DFT results

Formula, Space group, Case, experimental value, Method, Result
PdNi3 intermetallic, #166, -, -, DFT (PBEsol), volume 11.6 Å³ per atom
TaVC2, P4/mmm, -, -, optB86b-vdW, elastic constant C13 127.5 GPa; elastic constant C33 696.4 GPa; elastic constant C44 176.1 GPa
SnGe2O6, #5, +2.4% biaxial strain in the (001) plane, -, TPSS, electron effective mass 0.43 electron masses
Sn2SeTe, #123, +2.25% biaxial strain in the (100) plane, -, r2SCAN+rVV10, "energy relative to the unstrained cell 8.561 meV/atom; mean in-plane stress, positive in tension 1.939 GPa"
w-BN, -, -2% biaxial strain in the (10-10) plane, "BN (hexagonal (h-BN), P63/mmc): smallest direct gap 6.45 eV (film, doped, 300 K, photocurrent excitation spectroscopy)", GW (G₀W₀@PBE), theoretical smallest direct gap 10.11 eV
InGaScN3, I4mm, -, -, MACE-MPA-0 (machine-learned potential), volume 12.1 Å³ per atom
SnWS3Se, #156, +2% biaxial strain in the (0001) plane, -, LDA (VWN), theoretical band gap 0.00 eV
scandium sodium fluoride ScNaF4, #166, -, -, SevenNet-0 (machine-learned potential), shear modulus (Hill average) 28.01 GPa; Young's modulus (Hill average) 72.85 GPa; elastic constant C11 114.1 GPa; elastic constant C12 60.36 GPa; elastic constant C13 33.87 GPa; elastic constant C33 80.69 GPa
lanthanum aluminum oxide La5AlO9, #146, -, -, HSE06@PBE, theoretical smallest direct gap 5.971 eV
MnLi3 intermetallic, #123, -, -, PET-OMat-S (machine-learned potential), elastic constant C11 57.79 GPa; elastic constant C12 -7.41 GPa; elastic constant C13 11.71 GPa; elastic constant C33 31.32 GPa; elastic constant C44 14.78 GPa; highest zone-centre vibration of the computed cell 395.4 cm⁻¹
WTiS2Te2, #187, -, -, rev-vdW-DF2, density 7.073 g/cm³; mean distance to the nearest neighbour 2.610 Å; lattice constant a 3.304 Å; lattice constant c 13.69 Å; mean distance from the Ti site to its 6 nearest neighbours 2.772 Å
TiSi2O6, #21, C222 order with 67% unlike pairs, -, PBE+U, volume 16.2 Å³ per atom
Se2S, #5, -, -, HSE06@PBE, theoretical smallest direct gap 1.703 eV
MgCuZn4O6, P3m1, at 8 GPa, -, DFT (PBE), lattice constant a 3.223 Å; lattice constant c 15.48 Å; density 5.313 g/cm³; mean distance to the nearest neighbour 1.954 Å; shortest distance from Mg to its first shell of neighbours 1.941 Å; longest distance from Mg to its first shell of neighbours 1.962 Å
indium aluminum nitride InAl2N3, #36, "+1.5% uniaxial strain along [001], other dimensions held", -, r2SCAN meta-GGA, "energy relative to the unstrained cell 2.361 meV/atom; uniaxial stress, positive in tension 4.373 GPa"
Nb2Mo2Se7Te, #156, -, -, PBE+D3(BJ), bulk modulus 53 GPa